When a Zn_Li center (next to 1 As, 3 Li and 2 Sb) in Li4Cs2AsSb in No. 25 (1 in 16) is calculated with optB88-vdW, the calculated largest energy gap near the Fermi level is 0.508 eV and the calculated energy gap between occupied and unoccupied states is 0.000 eV.
We ran HSE06 on a neutral Na_K center in TiNaK2OF5 in No. 107 (30-atom cell) and found that its calculated largest energy gap near the Fermi level is 5.935 eV and its calculated energy gap between occupied and unoccupied states is 5.935 eV.
We ran HSE12 on a Ga_Cd center (site 2 of 4) in Zn2Cd4S3Te3 in No. 156 (1 in 12) and found that its calculated largest energy gap near the Fermi level is 0.460 eV and its calculated energy gap between occupied and unoccupied states is 0.000 eV.
We ran PBEsol+D3 on Si substituting for Al in Ga3AlSe3S in P63mc (1 in 6) and found that its calculated largest energy gap near the Fermi level is 0.828 eV and its calculated energy gap between occupied and unoccupied states is 0.000 eV.
We ran r2SCAN+D3(BJ)-ATM on As substituting for O (site 2 of 4) in TiO2(B) in C2/m (1 in 24) and found that its calculated largest energy gap near the Fermi level is 1.786 eV and its calculated energy gap between occupied and unoccupied states is 0.190 eV. As measured, TiO2 (TiO2 (B), C2/m) has a band gap of 3.0 eV (n-type).
When a Se_Zn center (site 2 of 3) in 6H-ZnS (1 in 18) is calculated with LDA, the calculated largest energy gap near the Fermi level is 1.050 eV and the calculated energy gap between occupied and unoccupied states is 1.050 eV. Experimentally, undoped ZnS (6H, P63mc) has a band gap of 3.84 eV.
We ran r2SCAN0 on a neutral S_Pt center in PtZrSSe3 in No. 6 (24-atom cell) and found that its calculated largest energy gap near the Fermi level is 1.669 eV and its calculated energy gap between occupied and unoccupied states is 1.669 eV.
We ran rev-vdW-DF2 on a Pb_Tl center in HgTlCl3 in No. 62 (1 in 8) (remark: doubtful: it relaxed to a cell whose proportions differ from the given one's by over 8%) and found that its calculated largest energy gap near the Fermi level is 1.541 eV and its calculated energy gap between occupied and unoccupied states is 0.000 eV. Experiment gives undoped HgTlCl3 (Pnma) a band gap of 2.74 eV (single crystal, 292 K, optical absorption edge).
We ran HSE06 on Cl substituting for Se (site 2 of 2) in RbKLi2Se2 in P4mm (1 in 8) and found that its calculated largest energy gap near the Fermi level is 2.805 eV and its calculated energy gap between occupied and unoccupied states is 0.000 eV.
When Ba2CN2Br2 in No. 12 is calculated with r2SCAN+D3(BJ)-ATM, the calculated largest energy gap near the Fermi level is 4.361 eV and the calculated energy gap between occupied and unoccupied states is 4.361 eV.
When Y substituting for Bi (site 2 of 2) in SrBi2O4 in C2/m (1 in 8) is calculated with r2SCAN+D3(BJ), the calculated largest energy gap near the Fermi level is 2.975 eV and the calculated energy gap between occupied and unoccupied states is 2.975 eV.
We ran mTASK on MnMg5S6 in No. 12 and found that its calculated largest energy gap near the Fermi level is 3.897 eV and its calculated energy gap between occupied and unoccupied states is 3.897 eV.
When Ti2Al4Mg2SO11 in No. 1 (middle pair) is calculated with HSE06 (remark: doubtful: the cells may differ in a second way, such as a distortion that only some of them made, so their differences needn't come from the stated change), the calculated largest energy gap near the Fermi level is 4.402 eV, the calculated energy gap between occupied and unoccupied states is 4.402 eV and the energy of the pair relative to the two isolated defects is -0.277 eV.
We ran HSE06 on Sc2SiO5 in No. 141 and found that its calculated largest energy gap near the Fermi level is 4.513 eV and its calculated energy gap between occupied and unoccupied states is 4.513 eV.
We ran r2SCAN+SOC on Ba substituting for Rb in CsRbAuCl in R3m (1 in 7) and found that its calculated largest energy gap near the Fermi level is 2.905 eV and its calculated energy gap between occupied and unoccupied states is 0.000 eV.
We ran PBEsol on a N_O center (3-fold site) in HfZn2O4 in No. 12 (1 in 20) (remark: doubtful) and found that its calculated largest energy gap near the Fermi level is 1.808 eV.
We ran LDA on a Pb_Ga center in GaZn2NO2 in No. 36 (1 in 6) and found that its calculated largest energy gap near the Fermi level is 0.508 eV and its calculated energy gap between occupied and unoccupied states is 0.000 eV.
When a S_O center (next to 1 Bi and 2 Mg) in Bi2MgO4 in No. 12 (1 in 16) is calculated with mTASK, the calculated largest energy gap near the Fermi level is 3.395 eV and the calculated energy gap between occupied and unoccupied states is 3.395 eV.
When a Se_S center in TaAgRb2S4 in No. 2 (1 in 16) is calculated with HSE06, the calculated largest energy gap near the Fermi level is 3.476 eV and the calculated energy gap between occupied and unoccupied states is 3.476 eV.
We ran PBEsol on a neutral V_Sc center (site 1 of 4) in InSc4YN6 in No. 156 (36-atom cell) (remark: doubtful: the moment doesn't fit the electron count, so bands are partly filled on this k-mesh) and found that its calculated largest energy gap near the Fermi level is 0.511 eV and its calculated energy gap between occupied and unoccupied states is 0.000 eV.
We ran HISS on AlGa2ScN4 in No. 38 and found that its calculated largest energy gap near the Fermi level is 4.632 eV and its calculated energy gap between occupied and unoccupied states is 4.632 eV.
When a Se_S center (site 5 of 8) in Zn5Hg2CdS8 in No. 156 (1 in 24) is calculated with RS-DDH+SOC, the calculated largest energy gap near the Fermi level is 1.547 eV and the calculated energy gap between occupied and unoccupied states is 1.547 eV.
We ran HSE06 on a neutral Hg_Rb center in Hg2PdRb2Cl8 in No. 12 (26-atom cell) and found that its calculated largest energy gap near the Fermi level is 1.067 eV, its calculated energy gap between occupied and unoccupied states is 1.067 eV, its total spin magnetic moment of the cell is 1 Bohr magnetons and its highest spin magnetic moment among all atomic sites is 0.477 Bohr magnetons.
When PdPbF4 in No. 140 is calculated with DD-RSH-CAM, the calculated largest energy gap near the Fermi level is 5.549 eV and the calculated energy gap between occupied and unoccupied states is 5.549 eV.
We ran DD-r2SCANH on Ga substituting for In in rock-salt InN in Fm-3m (1 in 16) and found that its calculated largest energy gap near the Fermi level is 1.045 eV and its calculated energy gap between occupied and unoccupied states is 1.045 eV. In the lab, undoped InN (phase not stated) shows a band gap of 0.7 eV (typical value).
We ran r2SCAN+D3(BJ) on NaSe2 in I-42d and found that its calculated largest energy gap near the Fermi level is 1.492 eV and its calculated energy gap between occupied and unoccupied states is 1.492 eV.
When BaTa2As2O11 in R-3m is calculated with LDA, the calculated largest energy gap near the Fermi level is 2.704 eV and the calculated energy gap between occupied and unoccupied states is 2.704 eV.
We ran HSE06 on a neutral V_Ag center (site 1 of 2) in SnPbAg2Cl6 in No. 146 (30-atom cell) and found that its calculated largest energy gap near the Fermi level is 2.222 eV, its calculated energy gap between occupied and unoccupied states is 0.788 eV, its total spin magnetic moment of the cell is 1 Bohr magnetons and its highest spin magnetic moment among all atomic sites is 0.278 Bohr magnetons.
When Ni4TiZr2Sb4 in No. 121 is calculated with HSE06, the calculated largest energy gap near the Fermi level is 0.707 eV and the calculated energy gap between occupied and unoccupied states is 0.707 eV.
We ran DD-RSH-CAM on a C_N center (site 7 of 8) in In3Sc4YN8 in No. 8 (1 in 16) and found that its calculated largest energy gap near the Fermi level is 1.165 eV, its calculated energy gap between occupied and unoccupied states is 0.676 eV, its total spin magnetic moment of the cell is 1 Bohr magnetons and its highest spin magnetic moment among all atomic sites is 0.489 Bohr magnetons.
We ran GW (G₀W₀@HSE06) on La3CuGeS7 in P63 and found that its calculated largest energy gap near the Fermi level is 3.084 eV and its calculated energy gap between occupied and unoccupied states is 3.084 eV. When it is measured, the band gap is 2.57 eV.
We ran r²SCAN on a neutral Cd vacancy (next to 4 Se) in Mg2Cd4S3Se3 in P3m1 (48-atom cell) and found that its calculated largest energy gap near the Fermi level is 1.603 eV and its calculated energy gap between occupied and unoccupied states is 0.000 eV.